With MACE-MPA-0 (machine-learned potential), we obtain for Ca2LaMg4Si4Y in C2/m, no. 12 a volume of 22.7 Å³/atom.
Calculations on B2V3 in P4/mbm, no. 127 ((001) plane strained biaxially by -0.8%) with r2SCAN yield a volume of 9.7 Å³/atom. In experiments on unstrained B2V3 (P4/mbm), the volume is 10.02 Å³/atom (diffraction).
With r2SCAN, we obtain for O5Pb2Sc2 in Pbam, no. 55 (at 6 GPa) a volume of 14.1 Å³/atom.
Calculations on C2HCl5 in Pnma, no. 62 (at 1.5 GPa) with MACE-MPA-0+D3(BJ) (machine-learned potential) yield a volume of 18.8 Å³/atom.
With revTPSS, we obtain for Mo3Ta4 in I4/mmm, no. 139 (-1% axial strain in the [100] direction) a volume of 16.6 Å³/atom.
Calculations on SnGeSe2 in C2/m (+1% uniaxial strain along [0001]) with PBEsol yield a volume of 23.8 Å³/atom.
Calculations on ClLuO4Sb2 in P4/mmm, no. 123 with r2SCAN yield a volume of 15.3 Å³/atom.
With PBEsol, we obtain for Al6As7BiIn2 in P3m1, no. 156 a volume of 25.1 Å³/atom.
With r2SCAN, we obtain for rock-salt CTa in Fm-3m, no. 225 (-0.8% axial strain in the [110] direction) a volume of 11.1 Å³/atom. Measurements on unstrained CTa (Fm-3m) find a volume of 11.04 Å³/atom (diffraction).
With r2SCAN, we obtain for O8SSeTe2 in Cm, no. 8 (-0.8% axial strain in the [100] direction) a volume of 15.1 Å³/atom.
Calculations on CoLaSi2 in Cmcm, no. 63 with r2SCAN yield a volume of 17.9 Å³/atom.
With PBEsol, we obtain for Co2Ge3Nb3W in Amm2, no. 38 a volume of 14.5 Å³/atom.
With MACE-MPA-0 (machine-learned potential), we obtain for MgTaCo2 in Fm-3m a volume of 13.8 Å³/atom.
With PBEsol, we obtain for Lu2O5Pb2 in P4/mmm, no. 123 a volume of 16.0 Å³/atom.
Calculations on C4H12I6O4Ta2 in P-1 with HSE06+D3 yield a volume of 18.1 Å³/atom.
With SevenNet-l3i5 (machine-learned potential), we obtain for Al4CuMn3 in Pmmm, no. 47 ((001) plane strained biaxially by -1.2%) a volume of 12.5 Å³/atom.
Calculations on C6H22Br4N2Sn in P-1 (at 2 GPa) with PET-MAD-S 1.6+D3(BJ) (machine-learned potential) yield a volume of 10.1 Å³/atom.
With N12, we obtain for Ir2Ni in P-3m1, no. 164 ((11-20) plane strained biaxially by -0.75%) a volume of 12.9 Å³/atom.
With SevenNet-0 (machine-learned potential), we obtain for Bi4Se3 in R-3m, no. 166 (remark: doubtful: it relaxed to a cell whose proportions differ from the given one's by over 8%) a volume of 32.4 Å³/atom. Experimentally, Bi4Se3 (R-3m) has a volume of 30.08 Å³/atom (diffraction).
Calculations on rutile-type O2W with r2SCAN yield a volume of 11.1 Å³/atom. Experimentally, O2W (P21/c) has a volume of 11.09 Å³/atom (diffraction).
With AM05, we obtain for LiLuO2 in I41/amd (+1.5% biaxial strain in the (110) plane) a volume of 12.1 Å³/atom.
Calculations on Ni3Pt4Ru in I4/mmm, no. 139 with BEEF-vdW (remark: doubtful) yield a volume of 14.0 Å³/atom.
With PBEsol, we obtain for F14In2SbSc3 in Imm2, no. 44 a volume of 15.0 Å³/atom.
Calculations on WGe2 in I4/mmm (+3.6% biaxial strain in the (001) plane) with HSE06 yield a volume of 15.8 Å³/atom.